Calculated properties

Task: estimate the HSEsol result for cubic HgF₂.
Answer: computed Eg 2.7 eV

Q: What does PBEsol give for A15 Mo₃Ge?
A: The computed Eg is 0.0 eV.
Experiment gives it a band gap of 0 eV (a metal, no gap).

Task: estimate the GW (G0W0 from PBE) result for zinc-blende InP in F-43m (+1.5% biaxial strain in the (111) plane, other dimensions held).
Answer: computed Eg 0.9 eV
In experiments on unstrained InP (cubic (-43m), F-43m), the band gap is 1.35 eV.

Task: estimate the GW (G0W0 from LDA) result for tetragonal Al₂PSb in P-4m2, No. 115 (at 2 gigapascals).
Answer: computed Eg 1.0 eV

Task: estimate the LDA result for tetragonal NiIn₂ in I4/mcm, No. 140.
Answer: computed Eg 0.0 eV

Q: What does GW (G0W0 from PBE) give for rhombohedral RbO₃Br in R3m, No. 160?
A: The computed Eg is 6.4 eV.

Q: What does HSE06@PBE give for B1 NaI (at 2 gigapascals)?
A: The computed Eg is 5.0 eV.
Experimentally, NaI (Fm-3m) at ambient pressure has a band gap of 5.9 eV.

Task: estimate the LDA result for face-centered cubic Pd (ε_biax = +0.75% in the (001) plane).
Answer: computed Eg 0.0 eV
In the lab, unstrained Pd (Fm-3m) shows a band gap of 0 eV (a metal, no gap).